DFT results

Within DFT (r2SCAN), wulfenite (PbMoO4) (I41/a) is found to have a cell volume per atom of 15.0 Å³/atom. In the lab, it shows a volume of 14.90 Å³/atom (diffraction).
Rb2CuAgC4 (I4/mmm) was studied in DFT (r2SCAN), where its cell volume per atom equals 25.8 Å³/atom.
IrLaGe (I4_1md) was studied in DFT (r2SCAN), where its cell volume per atom equals 22.7 Å³/atom.
Within r²SCAN+rVV10, Ca2SeBr2 (P-3m1) is found to have a cell volume per atom of 29.5 Å³/atom.
Within r²SCAN+rVV10, CdAs (P4_2/mnm) is found to have a cell volume per atom of 26.3 Å³/atom.
CuFe2Mn2 (P4/mmm) was studied in DFT (r2SCAN), where its cell volume per atom equals 12.7 Å³/atom.
ScAgSe2 (R-3m) was studied in r²SCAN+D4, where its cell volume per atom equals 21.7 Å³/atom.
CoTeSe (Pmn21) was studied in DFT (r2SCAN), where its cell volume per atom equals 19.9 Å³/atom.
Within r²SCAN+U+rVV10, Fe4K3Cl12 (P1) is found to have a cell volume per atom of 25.3 Å³/atom.
Within r²SCAN+D4, GaTe2S4Cl3 (P-1) is found to have a cell volume per atom of 29.7 Å³/atom.
Within DFT-PBE, La2NiZn5 (Amm2) is found to have a cell volume per atom of 19.6 Å³/atom.
Tl2TeCl6 (P2_1/c) was studied in r²SCAN+rVV10, where its cell volume per atom equals 28.1 Å³/atom. Experiment gives Tl2TeCl6 (Fm-3m) a volume of 28.68 Å³/atom (diffraction).
Within r²SCAN+D4, BOF (P3m1) is found to have a cell volume per atom of 8.0 Å³/atom.
Within DFT (r2SCAN), RbO3 (P2_1) is found to have a cell volume per atom of 17.6 Å³/atom.
Ga7Zr2Ge (Imm2) (spin-paired calculation) was studied in DFT-PBE, where its cell volume per atom equals 18.1 Å³/atom.
NbLi3O4 (P2/c) was studied in DFT (r2SCAN), where its cell volume per atom equals 9.3 Å³/atom. Experimentally, NbLi3O4 (C2/m) has a volume of 9.39 Å³/atom (20 K, diffraction).
Within DFT (r2SCAN), Y13Rh4Bi9Te4 (R3) is found to have a cell volume per atom of 28.9 Å³/atom.
WRe2B (Cmcm) was studied in DFT-PBE, where its cell volume per atom equals 12.8 Å³/atom.
AlCs2F5 (P-6m2) was studied in DFT (r2SCAN), where its cell volume per atom equals 20.9 Å³/atom. Measurements on AlCs2F5 (Pmn21) find a volume of 19.29 Å³/atom (295 K, diffraction).
Within r²SCAN+U, CrMnK2O4 (I-4) is found to have a cell volume per atom of 15.8 Å³/atom.
Nb5Si3 (I4/mcm) was studied in DFT-PBE, where its cell volume per atom equals 16.1 Å³/atom. As measured, it has a volume of 15.91 Å³/atom (diffraction).
Within r²SCAN+U, V4Fe2O13 (C2/m) is found to have a cell volume per atom of 21.4 Å³/atom. When V4Fe2O13 (P21/c) is measured, the volume is 14.66 Å³/atom (diffraction).
MnCs3F6 (I4/mmm) was studied in r²SCAN+U, where its cell volume per atom equals 21.2 Å³/atom.
U4O11 (Cmmm) was studied in r²SCAN+U, where its cell volume per atom equals 14.9 Å³/atom.